Simulation summary

CrLa2O6 [I-42m, No. 121], -1.5% equibiaxial strain in (001), other strain components zero / PBE / theoretical electronic band gap 2.26 eV [lab value: unstrained CrLa2O6 (C2/c): band gap 2.39 eV (powder, diffuse reflectance absorption edge)]
NaAuC2N2 [R-3] / HSE06@PBE / theoretical electronic band gap 2.06 eV
ZnCdMg2O4 [P4/mmm, No. 123] / r²SCAN+rVV10 / theoretical electronic band gap 0.88 eV
ZrMo2N3 [Immm] / WC / theoretical electronic band gap 0.00 eV
ZrHf3O8 [Amm2, No. 38] / r2SCAN / theoretical electronic band gap 4.97 eV
NbCr2N3 [Immm, No. 71] / WC / theoretical electronic band gap 0.00 eV
SnMgPb3S5 [I4mm, No. 107] / PBEsol / theoretical electronic band gap 0.38 eV
NbFeO2Se2 [Cmmm, No. 65], keeping the AlNbO2Se2 lattice / PBE (remark: doubtful) / theoretical electronic band gap 0.00 eV